DFT results

[GGA-PBE] GaAl4As5 [I-4]: mass per unit volume = 3.887 g cm⁻³, mean nearest-neighbour (NN) spacing = 2.482 Å, a = 9.070 Å, c-axis lattice parameter = 5.736 Å, average of the 4 shortest interatomic distances from the As site = 2.484 Å
[GGA-PBEsol] ScGa3O6 [Cm] (remark: doubtful): mass per unit volume = 5.512 g cm⁻³, a = 11.12 Å, c-axis lattice parameter = 6.463 Å, conventional-cell β = 105.8 °
[LDA] BaCaZr2O6 [P4/mmm] (remark: doubtful): mass per unit volume = 5.516 g cm⁻³
[GGA-PBEsol] Zn3Ag3AsP2 [P-6]: mass per unit volume = 7.247 g cm⁻³, mean nearest-neighbour (NN) spacing = 2.570 Å, a = 6.801 Å, c-axis lattice parameter = 3.756 Å, average of the 15 shortest interatomic distances from the Zn site = 3.102 Å
[GGA-PBE] Ba3SrO4 [Pm-3m], +1.5% uniaxial deformation along [001]: mass per unit volume = 5.632 g cm⁻³, mean nearest-neighbour (NN) spacing = 2.732 Å, minimum first-shell coordination distance d_min of O = 2.732 Å, maximum distance from O to its first-shell neighbors = 2.784 Å, mean lateral strain ε_lat = -0.392 %
[GGA-PBEsol] Cd4SeS3 [P-43m]: mass per unit volume = 5.060 g cm⁻³, mean nearest-neighbour (NN) spacing = 2.544 Å, a = 5.897 Å, average of the 4 shortest interatomic distances from the Cd site = 2.554 Å
[GGA-PBEsol] ZnInGaO4 [R3m]: mass per unit volume = 6.381 g cm⁻³, mean nearest-neighbour (NN) spacing = 1.983 Å, a = 3.315 Å, c-axis lattice parameter = 25.75 Å, average of the 4 shortest interatomic distances from the Zn site = 1.987 Å [lab value: ZnInGaO4 (R-3m): density = 6.1 g/cm³ (single crystal, epitaxial film, X-ray reflectivity)]
[GGA-PBE] YLuSbBi [R3m]: mass per unit volume = 8.251 g cm⁻³, mean nearest-neighbour (NN) spacing = 3.081 Å, a = 4.389 Å, c-axis lattice parameter = 21.52 Å, average of the 6 shortest interatomic distances from the Sb site = 3.078 Å
[GGA-PBEsol] Sr2ZrTiO6 [P4/mmm]: mass per unit volume = 5.228 g cm⁻³, mean nearest-neighbour (NN) spacing = 2.134 Å, a = 4.036 Å, c-axis lattice parameter = 8.002 Å, average of the 6 shortest interatomic distances from the Zr site = 2.043 Å
[GGA-PBE] wurtzite GaAs [P63mc]: mass per unit volume = 5.067 g cm⁻³, mean nearest-neighbour (NN) spacing = 2.485 Å, a = 4.050 Å, c-axis lattice parameter = 6.674 Å, smallest separation between any gallium atom and another atom = 2.485 Å [lab value: a = 3.989, c = 6.564 Å (powder); GaAs (zincblende, F-43m): density = 5.317 g/cm³]
[GGA-PBEsol] MgZnSSe [P3m1]: mass per unit volume = 3.719 g cm⁻³, mean nearest-neighbour (NN) spacing = 2.417 Å, a = 3.968 Å, c-axis lattice parameter = 6.572 Å, average of the 4 shortest interatomic distances from the Mg site = 2.488 Å
[GGA-PBE] Sb2GaP3 [P3m1]: mass per unit volume = 3.731 g cm⁻³, mean nearest-neighbour (NN) spacing = 2.510 Å, a = 3.822 Å, c-axis lattice parameter = 14.29 Å, average of the 4 shortest interatomic distances from the Sb site = 2.920 Å